| Formula | Symmetry | Case | measured | Functional | Result |
|---|---|---|---|---|---|
| Pb2GeSn | R3m | Sb substituting for Ge, 14.3% Sb | - | r2SCAN meta-GGA | lattice constant a 4.664 Å; lattice constant c 22.91 Å; mean distance from the doped site to its 4 nearest neighbours 2.994 Å; change in volume per atom 1.918 % |
| VZrF6 | I4/mmm, #139 | - | - | DFT (PBEsol) | lattice constant a 5.712 Å; lattice constant c 8.073 Å |
| YOCl | P4/nmm, #129 | - | a = 3.895, c = 6.584 Å (powder X-ray diffraction) | DFT-LDA | lattice constant a 3.828 Å; lattice constant c 6.484 Å |
| ordered PbHf0.5Ti0.5O3 | Pmm2, #25 | - | - | DFT (PBEsol) | lattice constant a 4.013 Å; lattice constant b 7.930 Å; lattice constant c 4.213 Å |
| ordered GaP0.875Sb0.125 | Cm, #8 | - | - | DFT (PBE) | lattice constant a 26.87 Å; lattice constant b 3.943 Å; lattice constant c 6.827 Å; density 4.255 g/cm³; mean distance to the nearest neighbour 2.397 Å; β of the conventional cell 104.7 ° |
| Ge4H | - | free-standing 2D crystal | - | DFT (PBE) | lattice constant a 4.075 Å; height between the outermost atoms 13.81 Å |
| TiLaNO2 | I212121, #24 | Y_La defect, 1 in every 6 substituted | - | r2SCAN meta-GGA | lattice constant a 5.601 Å; lattice constant b 5.610 Å; lattice constant c 7.764 Å; mean distance from the doped site to its 5 nearest neighbours 2.369 Å; change in volume per atom -0.894 % |
| nitratine (NaNO3) | - | Cd_Na defect, 1 in every 8 substituted | - | r2SCAN meta-GGA | lattice constant a 5.036 Å; lattice constant c 16.45 Å; mean distance from the doped site to its 6 nearest neighbours 2.336 Å; change in volume per atom 0.097 % |
| CuPt-ordered GaAs0.5Sb0.5 | - | Hg_Ga defect (next to 3 As and 1 Sb), 1 in every 14 substituted | - | r2SCAN meta-GGA | lattice constant a 4.181 Å; lattice constant c 20.66 Å; mean distance from the doped site to its 4 nearest neighbours 2.682 Å; change in volume per atom 0.851 % |
| zinc-blende ZnS | - | As_S defect, 1 in every 16 substituted | - | DFT (PBEsol) | lattice constant a 5.374 Å; mean distance from the doped site to its 4 nearest neighbours 2.372 Å; change in volume per atom 0.892 % |
| ordered Mg0.5Zn0.5Se | P63mc, #186 | Cu_Zn defect, Cu doping level: 12.5% | - | DFT (PBE) | lattice constant a 4.126 Å; lattice constant c 13.63 Å; mean distance from the doped site to its 4 nearest neighbours 2.470 Å; change in volume per atom -0.593 % |
| luzonite-type In0.25Ga0.75P | - | - | - | DFT (PBE) | lattice constant a 5.617 Å |
| Hf2CN | P-3m1, #164 | - | - | DFT-LDA | lattice constant a 3.144 Å; lattice constant c 5.418 Å; density 13.71 g/cm³; mean distance to the nearest neighbour 2.259 Å; shortest distance between two atoms 2.254 Å |
| ordered Zr0.5Ti0.5N | R-3m, #166 | - | - | DFT (PBE) | lattice constant a 3.139 Å; lattice constant c 15.31 Å; density 6.369 g/cm³; mean distance to the nearest neighbour 2.192 Å; shortest distance between two atoms 2.167 Å |
| ScAlO3 | R32 | Ga substituting for Al, 1 in 8 | - | r2SCAN meta-GGA | lattice constant a 5.086 Å; lattice constant c 13.63 Å; mean distance from the doped site to its 6 nearest neighbours 2.018 Å; change in volume per atom 0.798 % |
| AuCdSn2 | P-3m1 | In substituting for Cd, 1 in 9 | - | DFT (PBEsol) | lattice constant a 4.484 Å; lattice constant c 5.648 Å; mean distance from the doped site to its 8 nearest neighbours 3.037 Å; change in volume per atom 0.615 % |
| vacancy-ordered double perovskite Cs2SnCl6 | Fm-3m | - | a = 10.35 Å (K2PtCl6 type) | DFT (PBE) | lattice constant a 10.73 Å; density 3.206 g/cm³; mean distance to the nearest neighbour 2.772 Å; shortest distance between two atoms 2.478 Å |
| sanmartinite (WZnO4) | - | Bi_Zn defect, 1 in every 4 substituted | - | DFT (PBEsol) | lattice constant a 4.804 Å; lattice constant b 5.767 Å; lattice constant c 5.064 Å; mean distance from the doped site to its 6 nearest neighbours 2.289 Å; change in volume per atom 6.530 % |
| Ga2AlAs3 | P3m1 | Te substituting for As (next to 3 Al and 1 Ga), 1 in 12 | - | DFT (PBEsol) | lattice constant a 4.074 Å; lattice constant c 9.893 Å; mean distance from the doped site to its 4 nearest neighbours 2.705 Å; change in volume per atom 3.015 % |
| ordered PtS0.4Se1.6 | P1, #1 | Cr_Pt defect (site 1 of 5), 1 in every 10 substituted | - | rVV10 | lattice constant a 3.768 Å; lattice constant b 5.173 Å; lattice constant c 16.44 Å; mean distance from the doped site to its 6 nearest neighbours 2.530 Å; change in volume per atom -0.254 % |
| B2S2Te | P-3m1, #164 | - | - | PBE+D3(BJ) | lattice constant a 3.097 Å; lattice constant c 9.555 Å; density 4.463 g/cm³; mean distance to the nearest neighbour 2.048 Å; mean spacing of the layers 9.555 Å |
| HfOS | P213, #198 | Cl_S defect, 1 in every 8 substituted | - | DFT (PBEsol) | lattice constant a 5.631 Å; mean distance from the doped site to its 11 nearest neighbours 2.883 Å; change in volume per atom 0.069 % |
| SnRbCsI6 | F-43m, #216 | Al_Sn defect, 1 in every 4 substituted | - | DFT (PBEsol) | lattice constant a 11.44 Å; mean distance from the doped site to its 6 nearest neighbours 2.745 Å; change in volume per atom -1.517 % |
| Ni2Al5 | C2/m | - | - | DFT (PBEsol) | lattice constant a 9.045 Å; lattice constant b 3.864 Å; lattice constant c 5.613 Å; density 4.343 g/cm³; mean distance to the nearest neighbour 2.473 Å; β of the conventional cell 100.4 ° |